DFT results

[SevenNet-l3i5+D3(BJ) (machine-learned potential)] NaZn₂Ta₃O₁₀ in P4/mmm: atomic volume = 14.1 Å³/atom
[GGA-PBE] TiNbAlC in P-3m1, +3.6% [0001] uniaxial strain: atomic volume = 14.7 Å³/atom
[MACE-MPA-0 (machine-learned potential)] spinel Zr₃N₄: atomic volume = 13.8 Å³/atom; vs lab value: Zr3N4 (I-43d): volume = 10.94 Å³/atom (diffraction)
[LDA] Ge₃C in P3m1: atomic volume = 16.6 Å³/atom
[PET-OMAD-S+D3(BJ) (machine-learned potential)] 4H-SiC, (0001) plane strained biaxially by -2.4%: atomic volume = 9.7 Å³/atom; vs lab value: unstrained SiC (R3m): volume = 10.35 Å³/atom (diffraction)
[GGA-PBE] MoNb₅N₆ in Cmmm: atomic volume = 10.6 Å³/atom
[PET-OMat-S (machine-learned potential)] NaSbTe₂ in P3m1: atomic volume = 41.1 Å³/atom
[BLYP] InYN2 in R3m: atomic volume = 17.9 Å³/atom
[r2SCAN+rVV10] PbTe in Fm-3m: atomic volume = 34.2 Å³/atom; vs lab value: volume = 33.60 Å³/atom (diffraction)
[PET-OMat-S (machine-learned potential)] LiCuBi in F-43m: atomic volume = 21.4 Å³/atom
[RPBE] CaMg₂Sb₂ in P-3m1: atomic volume = 30.1 Å³/atom; vs lab value: volume = 28.51 Å³/atom (diffraction)
[GGA-PBE] paraelectric LiNbO₃: atomic volume = 11.0 Å³/atom; vs lab value: volume = 10.29 Å³/atom (diffraction)
[r²SCAN] In₃As₂Sb in Pm: atomic volume = 30.7 Å³/atom
[GGA-PBE] CuTaCo2 in P4/mmm: atomic volume = 12.7 Å³/atom
[SevenNet-l3i5 (machine-learned potential)] CdS in P6₃mc: atomic volume = 26.2 Å³/atom; vs lab value: CdS (F-43m): volume = 24.81 Å³/atom (diffraction)
[PET-OMat-S (machine-learned potential)] Ta5NbN6 in Cm, +0.5% biaxial strain in the (010) plane: atomic volume = 11.7 Å³/atom
[GGA-PBEsol] GaSn₃ in Fm-3m, at p = 6 GPa: atomic volume = 22.5 Å³/atom
[revPBE] alpha-MoSi₂ in I4/mmm: atomic volume = 13.7 Å³/atom; vs lab value: volume = 13.42 Å³/atom (diffraction)
[MACE-MPA-0 (machine-learned potential)] Pt₃Ge in C2/m, at p = 6 GPa: atomic volume = 15.1 Å³/atom
[GGA-PBE] CuCr₄AlTe₈ in F-43m: atomic volume = 26.3 Å³/atom
[GGA-PBEsol] C15 TaV₂ in Fd-3m, +0.8% [111] uniaxial strain: atomic volume = 14.6 Å³/atom; vs lab value: unstrained TaV2 (Fd-3m): volume = 15.29 Å³/atom (diffraction)
[rVV10] graphite (C) in P63/mmc, +2% biaxial strain in the (0001) plane: atomic volume = 9.3 Å³/atom; vs lab value: unstrained C (P63/mmc): volume = 8.82 Å³/atom (diffraction)
[PET-OMAD-S (machine-learned potential)] glaserite-type K₃NaCr₂O₈, at p = 3 GPa: atomic volume = 14.5 Å³/atom; vs lab value: K3NaCr2O8 (P-3m1) at ambient pressure: volume = 15.97 Å³/atom (diffraction)
[LAK] AuCu₂Sn₃ in P-3m1: atomic volume = 21.5 Å³/atom